First-principles data

compound, space group, case, functional, volume per atom [Å³/atom], observed
BaS2, C2/c, +3% (001) biaxial strain, WC, 29.3, unstrained BaS2 (C2/c): volume = 29.04 Å³/atom (diffraction)
Ba3ZrSn2O9, Cmmm, -, r²SCAN, 14.4, -
ordered InP0.5As0.5, P-4m2, -, LDA, 25.9, -
SnSSe, C2/m, +1% strain applied along the [010] axis, PBE+D3(BJ), 24.3, -
Li3Co2CuO6, C2/m, -, GGA-PBEsol, 8.2, -
InHgS, P4/mmm, -, GGA-PBE, 29.3, -
NiAl2O4, Fd-3m, +1.5% uniaxial strain along [110], GGA-PBEsol, 9.4, -
Ba2Zr6BCl17, I4/m, +1.2% (110) biaxial strain, GGA-PBEsol, 25.2, unstrained Ba2Zr6BCl17 (I4/m): volume = 25.01 Å³/atom (diffraction)
TaNbRe2, C2/m, -, GGA-PBEsol, 15.9, -
LaYScBiO6, Pm, -, MACE-MPA-0 (machine-learned potential), 15.8, -
V2HfTa2C5, Immm, -0.8% (010) biaxial strain, GGA-PBEsol, 10.3, -
Co2Pd, P-3m1, -0.75% (0001) biaxial strain, MACE-MPA-0 (machine-learned potential), 12.5, -